Computed values

Ti2Zr3HfN6 in Amm2, orthorhombic, +3% biaxial strain in the (001) plane by r²SCAN -> cell volume per atom 11.8 Å^3/atom
Mn2Ca3O7 in Cmcm, orthorhombic by MACE-MPA-0 (machine-learned potential) -> cell volume per atom 11.7 Å^3/atom [experiment: volume 11.21 Å³/atom (diffraction)]